DFT results

| Crystal | Space group | Case | Functional | Average volume per atom [Å3/atom] | experimental value |
|---|---|---|---|---|---|
| lead metaniobate | R3, no. 146 | +0.5% biaxial strain in the (0001) plane | r²SCAN | 14 | unstrained PbNb2O6 (R3m): volume = 13.62 Å³/atom (diffraction) |
| ZrRuN2 | R-3m, no. 166 | - | PBEsol | 10 | - |